Simulation summary

Rb2Cd5As4 in Cmcm by r2SCAN -> lattice parameter a 12.50 angstrom, b lattice parameter 7.637 angstrom, unit cell dimension c 12.56 angstrom [measured: a = 12.432, b = 7.587, c = 12.507 Å (200 K, diffraction, on the paper's own axes)]
FeCoPt4Ni6 in Immm by r2SCAN -> magnetization M 0.98 μB/atom
HfIrCoIn(110) surface in F-43m, 4.5 Å thin film by PBEsol (remark: doubtful) -> average DOS within approximately ±0.2 eV of the Fermi level 0.545 states/eV per atom
In3Ga3STe5 in Cm by r2SCAN+D3(BJ) -> E_form -0.46 eV/atom